{"formula": "ScInN2", "sg": "I41/amd", "case": "+1.5% biaxial strain in the (001) plane", "xc": "r2SCAN", "calculated band gap E_g [eV]": 2.0}
{"formula": "Hf4AuN2S", "sg": "P-6m2, hexagonal", "xc": "PET-OMat-S (machine-learned potential)", "elastic stiffness constant C44 [GPa]": 99.09, "Poisson's ratio (Hill)": 0.280, "polycrystalline longitudinal sound velocity [km/s]": 4.601, "transverse elastic wave velocity in the polycrystal [km/s]": 2.543, "θ_D from the mean sound velocity [K]": 340.6}
{"formula": "francium scandium selenide FrScSe2", "sg": "R-3m, rhombohedral", "xc": "PET-MAD-S 1.6+D3(BJ) (machine-learned potential)", "remark": "without LO-TO splitting", "top zone-centre optical mode [cm⁻¹]": 269}
{"formula": "L12 TiCo3", "sg": "Pm-3m", "case": "-3.6% biaxial strain in the (111) plane, other dimensions held", "xc": "LDA", "calculated band gap E_g [eV]": 0.0}
{"formula": "GePb4C", "sg": "Cm, monoclinic", "xc": "mBEEF", "V/N [Å^3/atom]": 30}
{"formula": "MgAu3", "sg": "I4/mmm", "xc": "HSE06", "ΔE_f [eV atom⁻¹]": -0.4}
{"formula": "Hf2GeN", "sg": "P6_3/mmc, hexagonal", "case": "+2.4% biaxial strain in the (0001) plane", "xc": "r2SCAN-L", "density of states within about 0.2 eV of the Fermi energy [states/eV per atom]": 0.426, "avg. in-plane stress (+ = tension) [GPa]": 5.026}
{"formula": "ordered HfSe1.75S0.25", "sg": "Cm, monoclinic", "xc": "BEEF-vdW", "directional harmonic mean hole mass ⟨1/m_h*⟩⁻¹ [m0]": 0.284}
{"formula": "Ba4N2HI", "sg": "R-3m, rhombohedral", "case": "+0.75% uniaxial strain along [0001]", "xc": "TASK", "calculated band gap E_g [eV]": 2.2}
{"formula": "Ba2RuBO6", "sg": "Fm-3m, cubic", "xc": "r2SCAN", "remark": "not the ground state; without LO-TO splitting", "top zone-centre optical mode [cm⁻¹]": 629}
{"formula": "rock-salt GaTe", "sg": "Fm-3m", "case": "+4.5% shear strain between [001] and [110]", "xc": "HISS", "density of states within about 0.2 eV of the Fermi energy [states/eV per atom]": 0.372, "average Fermi velocity [10⁵ m/s]": 11.83, "E_strain [meV/atom]": -0.426, "shear stress σ_s [GPa]": 0.245}
{"formula": "YVOSe2", "sg": "C2/m, monoclinic", "case": "at 5 GPa", "xc": "PBEsol+DMFT", "calculated band gap E_g [eV]": 0.0}
{"formula": "Nb2CdCl6", "sg": "C2/m", "xc": "rVV10", "ΔE_f [eV atom⁻¹]": -1.3}
{"formula": "AcCuTeO6", "sg": "P312, trigonal", "case": "+3.6% shear strain between [11-20] and [0001]", "xc": "mBEEF", "calculated band gap E_g [eV]": 1.1}
{"formula": "Hf2ZrTe4SSe", "sg": "Cm, monoclinic", "xc": "r2SCAN+D3(BJ)-ATM", "V/N [Å^3/atom]": 29}
{"formula": "GaAlSSe2", "sg": "Cc, monoclinic", "case": "-4.5% biaxial strain in the (001) plane, other dimensions held", "xc": "PBEsol", "E_strain [meV/atom]": 30.70, "avg. in-plane stress (+ = tension) [GPa]": -5.413}
{"formula": "Pb3Sn2SeTe4", "sg": "R-3m, rhombohedral", "xc": "PBEsol", "remark": "without LO-TO splitting", "top zone-centre optical mode [cm⁻¹]": 136}
{"formula": "Si7C", "sg": "Pmm2, orthorhombic", "case": "-1.6% uniaxial strain along [100]", "xc": "PET-MAD-S 1.6 (machine-learned potential)", "V/N [Å^3/atom]": 17}
{"formula": "intermetallic ScZrAg4", "sg": "P4/mmm, tetragonal", "xc": "r2SCAN", "lattice parameter along the a axis [Å]": 3.539, "length of lattice vector c [Å]": 8.951, "density [g/cm3]": 8.407, "mean nearest-neighbour (NN) spacing [Å]": 2.901, "average distance from Zr to its 10 nearest neighbors [Å]": 2.950}
{"formula": "ZnSnPAs", "sg": "I2_12_12_1, orthorhombic", "lab value": "ZnSnPAs (alloy, I-42d): thermal conductivity 2.3 W/(m K) (300 K, flash thermal diffusivity)", "xc": "r2SCAN", "lowest q = 0 optical phonon frequency ν_opt (minus sign if imaginary) [cm⁻¹]": 75.11, "mean phonon thermal conductivity κ_ph at a temperature of 300 K [W m⁻¹ K⁻¹]": 23.95, "average lattice thermal conductivity of the isotopically pure crystal at 300 K [W m⁻¹ K⁻¹]": 24.78}
{"formula": "barium magnesium silver germanide BaMg2AgGe", "sg": "I4mm, tetragonal", "xc": "MS2", "remark": "doubtful: it includes the strain energy of another functional's geometry", "ΔE_f [eV atom⁻¹]": -0.4}
{"formula": "VIr3", "sg": "P63/mmc", "lab value": "VIr3 (Pm-3m): volume 13.85 Å³/atom (diffraction)", "xc": "LDA", "V/N [Å^3/atom]": 13}
{"formula": "sodium radium phosphide Na4RaP2", "sg": "R-3m, rhombohedral", "case": "-1% uniaxial strain along [1-100]", "xc": "N12-SX", "calculated smallest direct gap [eV]": 1.420, "E_strain [meV/atom]": 0.660, "axial stress under uniaxial loading (tensile positive) [GPa]": -0.634}
{"formula": "CsNO3", "sg": "Pmmn, orthorhombic", "case": "+2% biaxial strain in the (100) plane", "xc": "HSE06+BSE", "E_b (lowest direct exciton) [eV]": 4.152}